Simulation summary

DD-PBE0 gives a neutral Na-on-Li antisite in Na3LiWO5 in P-1 (40-atom cell) a calculated largest Eg near the Fermi energy of 6.538 eV and a calculated E_gap (HOMO-LUMO) of 6.538 eV.
In the lab, LaSi (Pnma) shows a band gap of 0 eV (a metal, no gap). DFT-PBEsol gives FeB-type LaSi in Pnma a calculated band gap of 0.00 eV.
DFT-PBEsol predicts that a (110) film of Ba3Ag5 (about 9 Å thick, with Ca for the outermost Ba) has a vacuum work function of 3.03 eV.
r²SCAN+SOC gives Ti2TaGe6 in No. 21 a density of states N(E) averaged over approximately EF ± 0.2 eV of 0.314 states/eV per atom.
SCAN+rVV10 gives Rb4K8SbAsBi2 in No. 44 (remark: doubtful: the gap is so narrow that the bands may be inverted) a me* of 0.09 m₀.
DFT-PBEsol gives Ag5F3Br2 (100) in No. 12 (film 5.1 angstroms in thickness) a valence band maximum below the vacuum level of 6.00 eV.
DFT-HSE06 predicts that CaYCuTe3 in No. 11 has a calculated band gap of 1.15 eV.
DFT-PBEsol predicts that a Nb atom occupying an Al lattice site (Nb_{Al}) in AlAs (1 of 27 replaced) has a total spin magnetic moment of the cell of 2 μ_B and a largest on-site spin moment of 1.167 μ_B.
DFT (LDA) predicts that Fe2Al (0001) in No. 164 (film 12.7 angstroms in thickness) has a total magnetic moment per atom of 1.32 μB/atom.
DFT-PBEsol gives ordered Ta1.5Nb0.5Mo (110) in No. 123 (film 4.5 angstroms in thickness) a calculated band gap of 0.00 eV.
DFT (LDA) predicts that a F atom occupying an O lattice site (F_{O}) in BaRuO3 in No. 186 (x_F = 5.56%) (remark: doubtful: the cells may differ in a second way, such as a distortion that only some of them made, so their differences needn't come from the stated change) has a density of states N(E) averaged over approximately EF ± 0.4 eV of 0.569 states/eV per atom.
DFT-r2SCAN gives Bi4SiGeO10 in No. 8 a ΔEf of -1.79 eV atom⁻¹.
DFT-PBEsol predicts that Au2SnSb (11-20) in No. 160 (film 6.2 angstroms in thickness) has a calculated band gap of 0.00 eV.
DFT (LDA) predicts that Y2Pd2In (100) in No. 127 (film 15.3 angstroms in thickness) (remark: doubtful) has a density of states N(E) averaged over approximately EF ± 0.2 eV of 0.628 states/eV per atom.
DFT-r2SCAN predicts that BaCaCuN in No. 63 has a cell volume per atom of 23.4 Å3/atom.
HISS predicts that Cr2Ag2SbS6 (010) in No. 12 (film 10.7 angstroms in thickness) has an electron affinity χ of 4.37 eV.
DFT (LDA) predicts that a neutral S-site vacancy (v_{S}) (site 4 of 4) in W2MoVS8 in No. 44 (24 atoms/cell) has a density of states N(E) averaged over approximately EF ± 0.4 eV of 0.292 states/eV per atom, a total spin magnetic moment of the cell of 0.002 μ_B and a largest on-site spin moment of 0.001 μ_B.
DFT-PBEsol predicts that FeCo2Ni (11-20) in No. 160 (film 7.4 angstroms in thickness) has a vacuum work function of 4.40 eV.
DFT-HSE06 predicts that a B atom occupying an O lattice site (B_{O}) in Zr6NO in No. 163 (1 of 4 replaced) has a density of states N(E) averaged over approximately EF ± 0.4 eV of 0.491 states/eV per atom.
DFT (LDA) gives a neutral Nb-on-Te antisite in NbTeBr3 in P2/c (40-atom cell) (remark: doubtful: the moment doesn't fit the electron count, so bands are partly filled on this k-mesh) a total spin magnetic moment of the cell of 0.782 μ_B and a largest on-site spin moment of 0.324 μ_B.
r²SCAN+SOC gives Mg6PtAg2 (10-10) in No. 164 (film 8.1 angstroms in thickness) (remark: doubtful: it includes the strain energy of another functional's geometry) a γ_surf of 0.93 J m⁻².
DFT-HSE06 gives the (100) surface of Rb2CuTaS4 in Fddd (5.5 Å film) a calculated band gap of 1.49 eV.
DFT-HSE06 predicts that a neutral Se-site vacancy (V_{Se}) (site 2 of 3) in Mg2Zn4S3Se3 in No. 6 (24 atoms/cell) has an average outward displacement of the defect's nearest neighbors of -0.184 angstrom and a maximum host-atom displacement Δr_max of 0.820 angstrom.
DFT-PBEsol gives RhPtGe (110) in No. 216 (film 4.1 angstroms in thickness) a γ_surf of 1.89 J m⁻².